Sr(IO3)2·H2O (C2/c): theory against experiment

Volume. Calculations give 13.9 Å³/atom with r²SCAN. Measurements give 13.86 Å³/atom (diffraction).